Simulation summary

Bi2Te2O7 [C2/m], (010) surface, ending in Bi over 2 O, from the bulk band edges by DFT (r2SCAN) → ionization energy 5.27 eV
Ca₃Ti₂O₇ [I4/mmm], (001) facet, top layer TiO₂, then Ca, from the bulk band edges by hybrid DFT (HSE06) → ionization energy 6.85 eV
Cu₂ZnSiTeSe₃ [Cm], (11-1) facet, top layer half a layer of Zn, then Se, from the bulk band edges by DFT (r2SCAN) → ionization energy 5.00 eV
BiSbS₃ [Pnma], (103) facet, top layer S (out of BiSbS), then Sb, BiS, S and S, from the bulk band edges by hybrid DFT (HSE06) → ionization energy 5.80 eV
VSbO₅ [C2/c], (100) facet, top layer O, then O and VSbO, from the bulk band edges by DFT (r2SCAN) → ionization energy 8.66 eV
barium titanate [P6₃/mmc], (10-11) facet, top layer O (out of BaO₃), then Ba, from the bulk band edges by DFT (r2SCAN) → ionization energy 5.01 eV
LaIr₃Si₇ [R-3c], (11-23) facet, top layer Si, then La, from the bulk band edges by DFT (r2SCAN) → ionization energy 3.31 eV
orthorhombic CsPbBr3 [Pnma], (001) surface, ending in 2 Br over Br, from the bulk band edges by hybrid DFT (HSE06) → ionization energy 5.80 eV; vs observed: CsPbBr3 (orthorhombic perovskite, Pnma): ionisation energy = 6.53 eV (film, UPS with fitted band onset)
SnGe7Te8 [R3m], (01-15) surface, ending in Sn over 3 Ge, from the bulk band edges by hybrid DFT (HSE06) → ionization energy 4.34 eV
B1 calcium sulfide, (100) facet, top layer CaS, then CaS, from the bulk band edges by DFT (r2SCAN) → ionization energy 5.05 eV
Nd₂Co(SO₄)₂(TeO₃)₂ [P-1], (010) facet, top layer O, then O and O, from the bulk band edges by r²SCAN+U (remark: 4f levels left out) → ionization energy 6.83 eV
ordered Cd₀.₅Zn₀.₅Se [Pmn2₁], (100) facet, top layer CdZnSe₂, then CdZnSe₂, from the bulk band edges by r²SCAN+rVV10 → ionization energy 5.81 eV
PKU-5 (Al4B6O15), (10-10) surface, ending in 2 O over B3O3 (out of B4O4), Al, B, O, 2 O (out of BO2) and O, from the bulk band edges by DFT (r2SCAN) → ionization energy 7.95 eV
bismuth pentafluoride [I4/m], (210) facet, top layer 2 F (out of BiF₅), then BiF₃ (out of BiF₅) and BiF₅, from the bulk band edges by r²SCAN+rVV10 → ionization energy 11.05 eV
ordered Cd₀.₅Zn₀.₅S [Cm], (30-1) facet, top layer Cd₂Zn₂S₃, then S, from the bulk band edges by hybrid DFT (HSE06) → ionization energy 6.72 eV
Ca₅Te₃O₁₄ [Cmce], (110) facet, top layer O, then Ca, from the bulk band edges by hybrid DFT (HSE06) → ionization energy 5.58 eV